beta-SiC(110) surface, film thickness: 15.4 Å, termination: H by DFT-PBEsol => EA 3.50 eV
TiBr3 (R-3) by PBE+D3(BJ) => near-Fermi-level density of states (DOS, window half-width ≈ 0.2 eV) 0.716 states/eV per atom, spin polarization near the Fermi level 99.99 %, max. atomic spin moment ms 0.755 μ_B
PdNiGe2(100) surface (Pmn21, orthorhombic), 3.5 Å thick film by DFT-PBEsol => average nearest-neighbor distance ⟨dNN⟩ 2.441 Å, distance between the top and bottom atomic planes of the slab 2.692 Å, shortest interatomic distance d_min 2.441 Å
Cu2GaAlO4 (P2/m, monoclinic), neutral interstitial oxygen, relative to the pure elements, supercell of 32 atoms by MACE-MPA-0+D3(BJ) (machine-learned potential) => formation energy 0.09 eV
Ge2SiN4(010) surface (P21/m, monoclinic), 4.5 Å thick film by MACE-MPA-0 (machine-learned potential) => specific surface energy 1.97 J m⁻²
Cd5ZnSSe5 (P3m1, trigonal), neutral vacant cadmium site (site 3 of 5), simulation box of 36 atoms by DFT-PBE (remark: doubtful: the moment doesn't fit the electron count, so bands are partly filled on this k-mesh) => total magnetization of the cell 0.641 μ_B, max. atomic spin moment ms 0.076 μ_B
Ge2TeS (P4/mmm, tetragonal) by hybrid DFT (HSE06) (remark: doubtful: it includes the strain energy of another functional's geometry) => E_mix (ref. GeS and GeTe, both Fm-3m) 115.8 meV per atom
3R-WS2 (R3m), sheet, 4 layers by PBE+D3(BJ) => cleavage energy Ecl 0.59 J m⁻²
hexagonal La2O3 (P-3m1, trigonal) by DFT-PBE (remark: doubtful: it includes the strain energy of another functional's geometry) => E_f -3.44 eV per atom [experiment: formation enthalpy = -1790 kJ/mol (298 K, thermochemical tables)]
MnP-type PdGe(010) surface, 5.4 Å thick film by DFT-PBEsol => near-Fermi-level density of states (DOS, window half-width ≈ 0.4 eV) 0.445 states/eV per atom
InGaN2(11-20) surface (R3m, rhombohedral), 5.1 Å thick film by MACE-MPA-0+D3(BJ) (machine-learned potential) => specific surface energy 1.62 J m⁻²
rocksalt PbTe (Fm-3m, cubic) by optB88-vdW => cell volume per atom 35.1 A^3/atom [experiment: volume = 33.90 Å³/atom (diffraction)]